rock salt zirconium(III) nitride was studied in LAK, where its bulk modulus equals 251 GPa. When it is measured, the bulk modulus is 248 GPa. Within DFT (PBEsol), Cs4HfZrI12 (R-3m) is found to have a bulk modulus of 11 GPa. Co4Ge7Si (C2) was studied in PET-OMat-S (machine-learned potential), where its bulk modulus equals 130 GPa. Within DFT (PBEsol), Au (Fm-3m) (remark: doubtful) is found to have a bulk modulus of 176 GPa. Experimentally, it has a bulk modulus of 171 GPa (isothermal). CaSc2Ge2 (P4mm) was studied in PET-OMAD-S (machine-learned potential), where its bulk modulus equals 38 GPa. Within MACE-MPA-0 (machine-learned potential), CoFe2Ni (P4/mmm) is found to have a bulk modulus of 156 GPa. InGaTe2 (P-6m2) was studied in PBE+D3(BJ), where its bulk modulus equals 25 GPa. Within DFT-LDA, YGaN2 (P3m1) is found to have a bulk modulus of 138 GPa. Within DFT-LDA, Cd3ZnS3Se (P3m1) is found to have a bulk modulus of 67 GPa. Within DFT (PBEsol), GaAl5P3As3 (P3m1) is found to have a bulk modulus of 79 GPa. AuCu3-type ScIn3 was studied in PET-OMAD-S (machine-learned potential), where its bulk modulus equals 63 GPa. Within PET-OMat-S+D3(BJ) (machine-learned potential), Zn2SeTe (P3m1) is found to have a bulk modulus of 54 GPa. rock salt tin monoarsenide was studied in DFT (PBEsol), where its bulk modulus equals 74 GPa. Within SevenNet-0 (machine-learned potential), FeCo4Ni (P3m1) is found to have a bulk modulus of 131 GPa. Within DFT (PBEsol), fcc nickel is found to have a bulk modulus of 227 GPa. In experiments on Ni (Fm-3m), the bulk modulus is 186 GPa. bismuth chromite (R32) was studied in DFT (PBEsol), where its bulk modulus equals 153 GPa. W3Ta5 (Cmm2) was studied in PET-OMat-S (machine-learned potential), where its bulk modulus equals 218 GPa. Within PET-OMAD-S (machine-learned potential), Zn4SSe2Te (I-4) is found to have a bulk modulus of 61 GPa. CuInS2 (P63/mmc) was studied in PBEsol+U, where its bulk modulus equals 67 GPa. As measured, CuInS2 (I-42d) has a bulk modulus of 75 GPa. Within DFT (PBEsol), GaBAs2 (P3m1) is found to have a bulk modulus of 92 GPa. Within AM05, Ag3Pt (Pm-3m) is found to have a bulk modulus of 140 GPa. Within DFT (PBE), CoNiF4 (Cmmm) is found to have a bulk modulus of 105 GPa. Sn3GeSi8 (Cm) was studied in PET-OMAD-S (machine-learned potential), where its bulk modulus equals 69 GPa. Ge2SiN4 (Fd-3m) was studied in DFT (r2SCAN), where its bulk modulus equals 275 GPa. TaNb2P3 (Amm2) was studied in SevenNet-l3i5 (machine-learned potential), where its bulk modulus equals 192 GPa. RhCu (P-6m2) was studied in PET-OMat-S (machine-learned potential), where its bulk modulus equals 185 GPa. ErScAuGa (F-43m) was studied in PET-OMat-S (machine-learned potential), where its bulk modulus equals 82 GPa. Within SevenNet-0 (machine-learned potential), polar orthorhombic hafnium(IV) oxide (Pca2_1) is found to have a bulk modulus of 201 GPa. Experimentally, HfO2 (PbCl2 type, Pnma) has a bulk modulus of 340 GPa. Within PET-OMat-S+D3(BJ) (machine-learned potential), Al2PAs (R3m) is found to have a bulk modulus of 81 GPa. cubic mercury difluoride (using the CdF2 cell parameters) was studied in DFT (PBE), where its bulk modulus equals 131 GPa. Experiment gives HgF2 (Fm-3m) a bulk modulus of 94.4 GPa (powder, high-pressure X-ray diffraction). Within PET-MAD-S 1.6 (machine-learned potential), In2GaAs3 (I-4m2) (using the In2GaP3 cell parameters) is found to have a bulk modulus of 93 GPa. zirconium(IV) telluride (P-3m1) was studied in DFT-LDA, where its bulk modulus equals 35 GPa.